* Na₂ZnSiS₄ (space group I4̄), constrained to the Na₂ZnSiSe₄ lattice: DSH theoretical bandgap energy 4.70 eV
* CaSnF₆ (space group P312), under 4 GPa: GW (G0W0 from PBE) theoretical bandgap energy 9.74 eV
* Al₄GeHfO₁₀ (space group Amm2), under 10 GPa: PBEsol0+SOC theoretical bandgap energy 7.04 eV
* MgBeSi₂As₄ (space group I4̄): DFT-r2SCAN theoretical bandgap energy 1.48 eV
* MgCdSTe (space group P3m1), uniaxial ε_[0001] = +1%, ε_⊥ = 0: revTPSS theoretical bandgap energy 0.85 eV
* rock-salt ScN, (110) in-plane biaxial strain of +3%, no out-of-plane cell relaxation: DFT-HSE06 theoretical bandgap energy 0.89 eV [observed: unstrained ScN (rock salt, Fm-3m): band gap 1.2 eV (ARPES)]
* SnHf₃O₈ (space group Immm): revTPSS theoretical bandgap energy 2.87 eV
* SrNiZnGe2 (space group I4mm): PBEsol+DMFT theoretical bandgap energy 0.00 eV
* V₆CoSe₂ (space group P6̄2m): AM05 theoretical bandgap energy 0.00 eV
* Ir2PtRhAl2 (space group P4mm): DFT-HSE06 theoretical bandgap energy 0.00 eV
* HgCdSTe (space group P3m1): r²SCAN50 theoretical bandgap energy 2.54 eV
* ScGe₂TaO₈ (space group I4̄m2): vdW-DF-cx theoretical bandgap energy 3.68 eV